Simulation summary

tetragonal CrPPt5 [P4/mmm], spins alternating (001) planes / DFT-r2SCAN / calculated band gap: 0.00 eV
rhombohedral AlAu2InO4 [R-3m] / DFT-PBEsol / bulk modulus: 158 GPa
SrAg6As2 [P4/mmm], at 3 GPa / DFT-PBEsol / volume: 18.7 Å³/atom
tetragonal LuSn2Zn [P4/nmm] / DFT-r2SCAN / lattice constant a: 4.281 Å / lattice constant c: 9.709 Å / density: 8.918 g/cm³ / mean distance to the nearest neighbour: 2.926 Å
hexagonal nickel(IV) oxide [P63mc] / PBEsol+DMFT / largest lasting moment of a d shell in the paramagnet: 0.000 μB / largest instantaneous moment of a d shell: 1.196 μB
Mn3CoAl4 [P4/mmm] / MACE-MPA-0 (machine-learned potential) / energy of formation: -0.38 eV/atom
tetragonal RhW5 [P4/mmm], on the lattice of Cr5Rh / DFT-r2SCAN / calculated band gap: 0.00 eV
trigonal ordered Mo0.5W0.5Al5 [P312] / DFT-PBEsol / density of states within about 0.4 eV of the Fermi level: 0.191 states/eV per atom / shear modulus (Hill average): 101.8 GPa / Young's modulus (Hill average): 242.2 GPa / elastic constant C11: 249.7 GPa / elastic constant C12: 67.31 GPa / elastic constant C13: 61.79 GPa
monoclinic C2I4O2Pt2 [C2/c], -2.25% biaxial strain in the (001) plane, other dimensions held / DFT-r2SCAN / calculated smallest direct gap: 1.892 eV
cubic Cr6PbSn [Pm-3] / MACE-MPA-0 (machine-learned potential) / shear modulus (Hill average): 23.51 GPa / Young's modulus (Hill average): 66.91 GPa / elastic constant C11: 233.2 GPa / elastic constant C12: 100.8 GPa / elastic constant C44: 9.70 GPa / Poisson's ratio (Hill average): 0.423
orthorhombic gallium(III) arsenate [C2221] / SevenNet-l3i5+D3(BJ) (machine-learned potential) / volume: 14.6 Å³/atom; vs measured: GaAsO4 (P3121): volume 13.63 Å³/atom (293 K, diffraction)
GaAl5N5Sb [P3m1], +0.75% biaxial strain in the (0001) plane / r2SCAN+rVV10 / volume: 13.2 Å³/atom